compound	symmetry	case	method	remark	V/N [Å^3/atom]	observed
SnGeSe2	Pm	-0.75% uniaxial strain along [010]	rev-vdW-DF2	-	25.5	-
Al2Co2IrMn2Ni	Imma	-	SevenNet-l3i5 (machine-learned potential)	-	12.5	-
HfSe2	Pca21	-	DFT-PBEsol	-	22.2	-
Al3BN2P2	P3m1	-	SevenNet-l3i5 (machine-learned potential)	-	12.9	-
Ga2In2P3As	Cmm2	Cmm2 order	DFT-r2SCAN	-	23.5	-
AuP2Zr	P4/nmm	-	DFT-PBEsol	-	16.6	-
CrFe3Te4	P-43m	-	OFR2	doubtful	24.7	-
SeSnTe	C2/m	-1% (100) biaxial strain	DFT-PBEsol	-	27.3	-
Al5GaP6	P31m	under uniaxial strain of +1% in the [11-20] direction	GFN1-xTB (tight binding)	-	21.7	-
As4Mg2SiSn	I-4	+1% (100) biaxial strain	DFT-PBEsol	-	25.7	-
CaN2Zr	R-3m	-	r2SCAN+SOC	-	13.3	-
Hf2Ti2Mn3Ir	Pmmm	-0.8% biaxial strain in the (100) plane	DFT-PBEsol	-	14.3	-
CaCoF5	C2/m	-2% (001) biaxial strain	DFT-PBEsol	-	14.0	-
4H hexagonal Ag	-	-	PET-OMat-S (machine-learned potential)	-	17.8	volume 18.04 Å³/atom (diffraction)
BGeNi4	P4/mmm	-	optB88-vdW	-	11.6	-
Al5AsGa2P6	R3m	under 3 GPa pressure	DFT-r2SCAN	-	20.1	-
InRu4Zr5	P4/mmm	under uniaxial strain of +1.2% in the [100] direction	mBEEF	-	18.2	-
Au2BaMg5	Immm	-	MACE-MPA-0 (machine-learned potential)	-	25.3	-
BiCrCl6	C2	spins parallel	rVV10	-	26.9	-
Hg2S5SnZn2	C2221	-	PET-OMAD-S (machine-learned potential)	-	23.9	-
Hg3Zn3S4Se2	P3m1	-	PET-OMat-S+D3(BJ) (machine-learned potential)	-	23.6	-
CoSe2	C2/m	under 6 GPa pressure	HISS	-	16.0	CoSe2 (Pa-3) at ambient pressure: volume 16.76 Å³/atom (diffraction)
Hg5MgS2Te4	P3m1	+1.2% (0001) biaxial strain	DFT-PBEsol	-	31.6	-
CdFe5	Cmmm	-	MACE-MPA-0 (machine-learned potential)	-	13.3	-
Fr2I3K	P-3m1	33% unlike-species pairs, P3m1 ordering	DFT-PBEsol	-	53.2	-
C3Ge4Si5	P3m1	-0.8% (0001) biaxial strain	DFT-PBEsol	-	15.6	-
Co2Sc2Zr3	C2/m	under 4.5 GPa pressure	DFT-PBEsol	-	18.1	-
Cd2LaPt	Cmcm	-	DFT-PBEsol	-	22.5	-
CCsN	Pmmn	-	WC	-	30.5	-
Cu4FeS7Si2	C2	-	DFT-HSE06	not the ground state	18.1	-
Ga3NP2	P3m1	-	PET-OMat-S (machine-learned potential)	-	17.7	-
Al4Fe2Mn	R-3m	under 20 GPa pressure	DFT-PBEsol	doubtful	11.7	-